Simulation summary

Pb3ZnSSe3 (Amm2, orthorhombic), external pressure of 1.5 GPa by evGW0@r2SCAN => theoretical direct band gap 0.755 eV
Zn5SnS5Se (Pm, monoclinic) by PBEsol => enthalpy of formation -0.7 eV/atom
Ir3AgCu2 (P3m1, trigonal), biaxially strained by +1% in the (10-10) plane by PBEsol => N(E) within ~0.2 eV of EF 0.830 states/eV per atom, strain energy per atom 3.347 meV/atom, average in-plane stress (tensile positive) 4.054 GPa
C13H16Ru (P-1, triclinic), external pressure of 4 GPa by SCAN+rVV10 => atomic volume 7 Å³ per atom; vs experiment: C13H16Ru (P-1) at ambient pressure: volume 8.54 Å³/atom (100 K, diffraction)